First-principles data

| Crystal | Space group | Functional | Cell volume per atom [Å3/atom] | experiment |
|---|---|---|---|---|
| Ru2InPb3 | #69 | PET-OMAD-S (machine-learned potential) | 22.8 | - |
| Ti2TaW2Mo4 | C2/m | r2SCAN+SOC | 16.0 | - |
| ordered In0.875Ga0.125Se | #8 | MACE-MPA-0+D3(BJ) (machine-learned potential) | 29.4 | - |
| Sr2ZnNP | #11 | PET-OMAD-S (machine-learned potential) | 21.1 | - |
| Fe3Al | Cmcm | PET-OMat-S (machine-learned potential) | 12.1 | - |
| Cd2TeSe | P-4m2 | bond-order (force field) | 30.6 | - |
| Sr2Sn3O8 | C2/m | rigid-ion Morse (force field) | 15.2 | - |
| PtAuAg2 | R-3m | r²SCAN | 16.7 | - |
| Pb5S2I6 | #12 | r2SCAN+rVV10 | 35.7 | volume = 35.26 Å³/atom (diffraction) |
| CsICl6 | #166 | PBEsol | 31.7 | - |
| Hf4Ti2PdSb | #6 | r2SCAN-L | 19.4 | - |
| Sc3Al2As3Se3 | Pmm2 | PET-OMat-S (machine-learned potential) | 28.7 | - |
| Ta | Pm-3n | PET-OMAD-S (machine-learned potential) | 18.0 | Ta (P-421m): volume = 18.34 Å³/atom (diffraction) |
| CsSnSbBr6 | #149 | PET-OMAD-S (machine-learned potential) | 42.1 | - |
| ordered Ta2.5Nb0.5Cd2 | #65 | PET-MAD-S 1.6 (machine-learned potential) | 19.1 | - |
| TaCoRu | Imma | PET-OMat-S (machine-learned potential) | 14.1 | - |